{"compound": "Hf4ZrCN4", "space_group": "No. 160", "method": "PBE", "lattice constant a [Å]": 3.234, "lattice constant c [Å]": 39.56}
{"compound": "InGa2AsSb2", "space_group": "No. 156", "system": "(11-20) surface plane, 6.5 Å thick film", "method": "PBE+D4", "electron affinity [eV]": 4.5}
{"compound": "PbBi", "space_group": "P21/m", "system": "(010) surface, 17.9 Å film", "method": "PBEsol", "work function [eV]": 3.9}
{"compound": "CuAu-ordered Ga2PAs", "space_group": "P-4m2", "system": "neutral As-on-Ga antisite, 32-atom cell", "method": "PBE0@PBE", "theoretical widest gap near the Fermi level [eV]": 1.185, "theoretical gap between filled and empty levels [eV]": 1.185, "lab value": "undoped Ga2PAs (alloy, F-43m): band gap 2.0 eV (300 K)"}